Q: What does vdW-DF-cx give for MnFe2 [C2/m] (-1.5% uniaxial strain along [100]) (remark: doubtful)?
A: The total magnetic moment per atom is 0.00 μB per atom.

Q: What does PET-MAD-S 1.6 (machine-learned potential) give for tetragonal LaRhSi3 [I4mm, tetragonal] (+2.4% shear strain between [100] and [001]) (remark: without LO-TO splitting)?
A: The highest Γ-point phonon frequency is 340 1/cm.

Q: What does optB88-vdW give for monoclinic Cd2S3SeSn2 [Cm, monoclinic]?
A: The calculated direct gap Eg,dir is 0.638 eV.

Task: estimate the PBEsol result for monoclinic germanium oxide (GeO2) [C2/c, monoclinic] (-0.5% biaxial strain in the (001) plane).
Answer: effective mass of electrons 0.46 m_0

In experiments on SiO2 (P42/mnm), the volume is 7.77 Å³/atom (diffraction).
Task: estimate the vdW-DF-C09 result for rutile-type silicon dioxide.
Answer: volume per atom 8.0 Å³/atom

Task: estimate the GW (G₀W₀@PBE) result for trigonal HfSSe [P3m1, trigonal].
Answer: calculated band gap Eg 1.27 eV

Task: estimate the r²SCAN result for monoclinic HfNbO4 [P21/m, monoclinic] (remark: doubtful: it includes the strain energy of another functional's geometry).
Answer: E_f -3.27 eV/atom

Task: estimate the vdW-DF2 result for trigonal Se2Te2TiW [P3m1, trigonal] (remark: doubtful: it includes the strain energy of another functional's geometry).
Answer: E_f -0.38 eV/atom

As measured, unstrained ZnSe0.5Te0.5 (alloy, F-43m) has a band gap of 2.3 eV.
Q: What does PBE give for Zn2TeSe [P-4m2] (-0.5% biaxial strain in the (100) plane)?
A: The calculated band gap Eg is 0.86 eV.

Q: What does PBEsol give for orthorhombic B2CoFe [Pmn21, orthorhombic] (+3% uniaxial strain along [010], other dimensions held)?
A: The mean distance to the closest neighbouring atom is 1.959 Å, the shortest Fe–neighbor distance in the first coordination shell is 2.123 Å and the longest center-to-vertex distance in the Fe coordination polyhedron is 2.160 Å.

Task: estimate the PBEsol result for a 2D form of HfSe2Te2V.
Answer: total magnetic moment per atom 0.23 μB per atom

Q: What does r²SCAN give for monoclinic Ca5O6Zn [P2/m, monoclinic]?
A: The density ρ is 3.800 g/cm^3, the mean distance to the closest neighbouring atom is 2.331 Å, the a-axis length is 5.801 Å, the b lattice parameter is 3.341 Å, the unit cell dimension c is 8.157 Å and the cell angle beta (conventional cell) is 90.44 deg.

Task: estimate the PET-OMat-S (machine-learned potential) result for rhombohedral CoPtRu2Si8 [R3m, rhombohedral].
Answer: softest optical mode frequency at q = 0 (negative if unstable) 54.26 1/cm

Task: estimate the r²SCAN result for MgCdCr3O8 [P63mc].
Answer: total magnetic moment per atom 0.46 μB per atom

Task: estimate the PBE+D3(BJ) result for monoclinic MoS2Se6W3 [Pm, monoclinic] (-1.5% uniaxial strain along [010]).
Answer: calculated direct gap Eg,dir 1.099 eV

Q: What does PBEsol give for cubic AsCl3Sr3 [Pm-3m, cubic] (on the lattice of Sr3PCl3) (remark: without LO-TO splitting)?
A: The highest Γ-point phonon frequency is 190 1/cm.

Task: estimate the GFN1-xTB (tight binding) result for monoclinic Si2Sn [Cm, monoclinic].
Answer: incompressibility 75 GPa

Q: What does PBEsol give for orthorhombic Ge2O6TiZr [Pmm2, orthorhombic]?
A: The density ρ is 4.833 g/cm^3, the mean distance to the closest neighbouring atom is 1.948 Å, the a-axis length is 3.862 Å, the b lattice parameter is 7.657 Å, the unit cell dimension c is 4.420 Å and the average distance from the Ge site to its 8 nearest neighbors is 2.545 Å.

Q: What does PBEsol give for orthorhombic NbO10Ta3 [Amm2, orthorhombic]?
A: The volume per atom is 17.2 Å³/atom.

Task: estimate the MACE-MPA-0 (machine-learned potential) result for rhombohedral Si7Sn3 [R3m, rhombohedral].
Answer: volume per atom 24.7 Å³/atom

Task: estimate the PBEsol result for a sheet of YInS2Cl2 (remark: doubtful).
Answer: mh* (harmonic average over directions) 3.098 m_0

Task: estimate the PBEsol result for cubic AsO3Pb [Fm-3m, cubic] (at 8 GPa).
Answer: volume per atom 11.8 Å³/atom

Task: estimate the TPSS result for cubic AgLi3 [Fm-3m, cubic].
Answer: density of states within about 0.2 eV of the Fermi energy 0.361 states/eV per atom and mean Fermi velocity ⟨vF⟩ 7.757 10⁵ m/s

When unstrained HfS2 (CdI2 type, P-3m1) is measured, the static permittivity is 20.5 (in the basal plane, 298 K, infrared reflectance).
Q: What does PBE+D3(BJ) give for 1T-HfS2 [P-3m1] (+1% uniaxial strain along [1-100])?
A: The static k value is 30.1.